{"formula": "thenardite (sodium sulphate)", "xc": "PBE", "calculated Eg^dir [eV]": 5.231}
{"formula": "cubic GdFe2", "sg": "F-43m, cubic", "xc": "PBEsol", "magnetization M [μB per atom]": 1.01, "experiment": "GdFe2 (Fd-3m): net moment = 1.31 μB/atom (at 5 K, by SQUID magnetometry, on a polycrystal)"}
{"formula": "hexagonal AlCu", "sg": "P-6m2, hexagonal", "case": "+2% uniaxial strain along [1-100]", "xc": "PBE", "remark": "without LO-TO splitting", "maximum zone-center phonon frequency (no LO-TO splitting) [cm⁻¹]": 299}
{"formula": "orthorhombic ZrTaSiGe", "sg": "Pmmm, orthorhombic", "xc": "PET-OMAD-S (machine-learned potential)", "lowest optical-branch frequency at the BZ center (negative for an imaginary mode) [cm⁻¹]": -66.00}
{"formula": "Fe9PtNi2", "sg": "P4/mmm", "case": "at 10 GPa", "xc": "PBEsol", "electronic DOS in a window of about ±0.4 eV centered on the Fermi energy [states/eV per atom]": 1.466, "degree of spin polarisation around EF [%]": 21.32, "highest spin moment of any atom [Bohr magnetons]": 1.963}
{"formula": "triclinic ZrTi3O8", "sg": "P1, triclinic", "case": "+1% biaxial strain in the (001) plane", "xc": "PBE", "average electron effective mass [m₀]": 0.79}
{"formula": "lead monoxide (PbO)", "case": "sheet, +1.5% uniaxial strain in its plane, at right angles to a shortest lattice vector", "xc": "r2SCAN", "EA [eV]": 1.85}
{"formula": "molybdenum disulphide (MoS2)", "case": "sheet, -0.8% biaxial strain in its plane", "xc": "GFN1-xTB (tight binding)", "ΔE vs. the undeformed cell [meV atom⁻¹]": 1.358, "mean in-plane stress (σxx + σyy)/2 (negative in compression) [N/m]": -0.891}